First-principles data

monoclinic LiMnO$_{2}$Rb (C2/m, #12) / HSE06 / calculated min. direct gap: 3.27 eV
tetragonal BeSe$_{2}$Zn (I-42d, #122) / an optimally tuned hybrid with spin-orbit coupling / calculated band gap: 4.04 eV
monoclinic Bi$_{2}$BrI (C2/m, #12) / HSEsol / volume: 36.9 Å³ per atom
orthorhombic AuBr$_{2}$K (Pnma, #62) / r²SCAN+rVV10 / formation enthalpy: -1.02 eV per atom
BiAs2Te3I3 (C2/m) / r²SCAN+rVV10 / formation enthalpy: -0.16 eV per atom
rhombohedral MgO$_{3}$Te (R-3, #148) / vdW-DF3-opt2 / calculated minimum vertical gap of the isolated monolayer minus its band gap: 0.13 eV / isolated-layer ionization energy IE (work function if metallic): 5.42 eV / vacuum-level shift from one side of a freestanding layer to the other: 0.00 eV / calculated E$_{g}$(monolayer) − E$_{g}$(bulk): 0.85 eV / isolated-layer net areal moment density m/A: 0 μB per nm²
monoclinic Bi$_{2}$ClS$_{4}$Sc (C2/m, #12) / r²SCAN+D3 / magnetic moment per atom: 0.00 Bohr magnetons per atom
hexagonal B$_{2}$MgNi$_{3}$ (P6$_{2}$22, #180) / PBE / volume: 10.1 Å³ per atom
monoclinic MnMoO$_{6}$Tb (C2/m, #12) / r²SCAN+U / ρ$_{calc}$: 6.42 g cm⁻³ / E$_{compound}$ − E$_{competing}$ phases: 169 meV/atom / density of states at the Fermi level: 0.11 per eV per atom
lithium cobaltate (Fd-3m) / r2SCAN / volume: 7.9 Å³ per atom [experiment: LiCoO2 (R-3m): volume 8.06 Å³/atom (diffraction)]
monoclinic F$_{2}$MnNa$_{2}$O$_{4}$S (P2$_{1}$/m, #11) / r2SCAN / ρ$_{calc}$: 2.89 g cm⁻³ / E$_{compound}$ − E$_{competing}$ phases: 75 meV/atom / cohesive energy E$_{c}$: 4.32 eV per atom
trigonal Pd$_{3}$Sb$_{2}$Sn$_{7}$ (P-3m1, #164) / PBE / volume: 25.6 Å³ per atom
rhombohedral Cl$_{8}$Li$_{4}$Ti$_{3}$ (R3m, #160), non-spin-polarized / r2SCAN / calculated min. direct gap: 0.84 eV
triclinic Cr$_{2}$Li$_{2}$O$_{11}$Si$_{2}$ (P1, #1), compare: mixture / PBE against the same mixture / PBE decomposition energy E$_{d}$ (compound minus competing-phase mixture): 13 meV/atom
hexagonal Ga$_{3}$Hf$_{2}$LiZr$_{3}$ (P6$_{3}$/mcm, #193) / r2SCAN / formation enthalpy: -0.44 eV per atom
tetragonal F$_{6}$PbTh (I4$_{1}$/amd, #141) / HSE06 / calculated band gap: 6.60 eV